First-principles data

Task: estimate the HSE06+D3 result for Al4Te4BrClI2 (P1).
Answer: atomic volume 37 Å3/atom

Task: estimate the SevenNet-l3i5 (machine-learned potential) result for rock-salt tin(II) telluride.
Answer: atomic volume 33 Å3/atom
Experimentally, it has a volume of 31.45 Å³/atom (diffraction).

Q: What does r²SCAN+D3(BJ) give for Cu2Ca3O4Br2 (I4/mmm)?
A: The atomic volume is 16 Å3/atom.

Q: What does PBEsol give for Ni4PtMn (P2/m)?
A: The atomic volume is 12 Å3/atom.

Task: estimate the PET-OMat-S (machine-learned potential) result for GaCd2CuTe2S2 (C2).
Answer: atomic volume 27 Å3/atom

Task: estimate the HSE06 result for SrSiVBiO8 (P3).
Answer: atomic volume 14 Å3/atom

Q: What does HSE12 give for Ni4Pt3Co2 (C2/m)?
A: The atomic volume is 13 Å3/atom.

Q: What does r²SCAN give for Ba5SeS3Te (Cm)?
A: The atomic volume is 36 Å3/atom.

Q: What does r²SCAN give for IrCo (R-3m)?
A: The atomic volume is 13 Å3/atom.

Task: estimate the PBEsol result for ordered Mg0.5Cd1.5Ge (Pn-3m).
Answer: atomic volume 22 Å3/atom

Q: What does r²SCAN give for AlPdCaGe (R3m)?
A: The atomic volume is 21 Å3/atom.

Q: What does PET-OMat-S (machine-learned potential) give for In5Ag4 (C2/m)?
A: The atomic volume is 23 Å3/atom.